Simulation summary

SrSnS3 (space group R3m, no. 160), pressurized to 6 GPa / GGA-PBE / computed min. direct gap: 0.877 eV
cubic TiS2 (space group Fd-3m), +1.5% biaxial strain in the (001) plane / GFN1-xTB (tight binding) / lowest optical phonon frequency at Γ (imaginary shown as negative): -35.11 cm⁻¹
Ni (space group I4/mmm) / GGA-PBE / V/N: 10.8 Å³ per atom; vs measured: Ni (Fm-3m): volume = 10.94 Å³/atom (diffraction)
Cu2AlGaSe4 (space group P-3m1, no. 164) / SevenNet-0 (machine-learned potential) / incompressibility: 63 GPa
PtPdSe2S2, 2D sheet, uniaxially strained by +1.5% along a shortest lattice vector, transverse dimensions unchanged / GGA-PBE (remark: doubtful) / electron affinity χ: 4.50 eV
HfNiGe (space group F-43m, no. 216) / GGA-PBE / reciprocal of the direction-averaged inverse hole effective mass: 0.514 m0 / Hill shear modulus: 81.61 GPa / aggregate Young's modulus Y (VRH): 205.7 GPa / elastic stiffness coefficient c11: 244.8 GPa / elastic stiffness coefficient c12: 91.80 GPa
K2TaNbO6 (space group R3m, no. 160), (0001) biaxial strain, ε = +0.75% / PBE0@PBE / computed band gap: 4.83 eV; vs measured: unstrained KTa0.5Nb0.5O3 (alloy): band gap = 3.6 eV
cubic BaTiO3 (space group Pm-3m) / PBE0 / computed min. direct gap: 3.930 eV; vs measured: band gap = 3.41 eV (thermal gap from high-temperature equilibrium conductivity (above 600 C), conductivity minimum vs PO2)